DFT results

crystal & symmetry & case & functional & average volume per atom [Å³ per atom] & measured \\
\hline
ScPtNiZn & I-4m2 & - & r2SCAN & 14.6 & - \\
Cu2CaGeSe4 & I-42m & - & r2SCAN & 24.0 & - \\
cesium rubidium bismuth sulfide (CsRbBi2S4) & C2 & - & AM05 & 35.5 & - \\
EuOH & R-3m & -4.5% biaxial strain parallel to (0001) & optPBE-vdW & 13.1 & - \\
ordered GeSe0.5Te0.5 & R3m & +1% biaxial strain parallel to (0001) & LDA & 25.4 & - \\
MgCu2GeTe3Se & Cm & - & PET-OMAD-S (machine-learned potential) & 26.4 & - \\
Na2ZnHfSeS3 & Cm & - & PBEsol & 25.5 & - \\
barium calcium silver arsenide (BaCaAg2As2) & P-3m1 & +2% biaxial strain parallel to (11-20) & r2SCAN & 25.6 & - \\
MoW5 & C2/m & - & HSEsol & 15.5 & - \\
La3CoSn intermetallic & Pm-3m & - & r2SCAN & 29.5 & - \\
MgSn5 intermetallic & R32 & - & PET-OMAD-S (machine-learned potential) & 25.3 & - \\
ordered InSb0.75P0.25 & Cm & +2% axial strain in the [001] direction & r2SCAN & 33.0 & - \\
SrAlGaB2O7 & R3 & -3% biaxial strain parallel to (0001) & PBEsol & 13.8 & - \\
gallium gold oxide (GaAuO3) & Cmmm & - & MACE-MPA-0 (machine-learned potential) & 12.2 & - \\
Pd2Zn3 intermetallic & P-3m1 & - & PBEsol & 15.6 & - \\
Lu2Si2O7 & Fd-3m & - & PET-MAD-S 1.6 (machine-learned potential) & 9.7 & Lu2Si2O7 (C2/m): volume 12.51 Å³/atom (293 K, diffraction) \\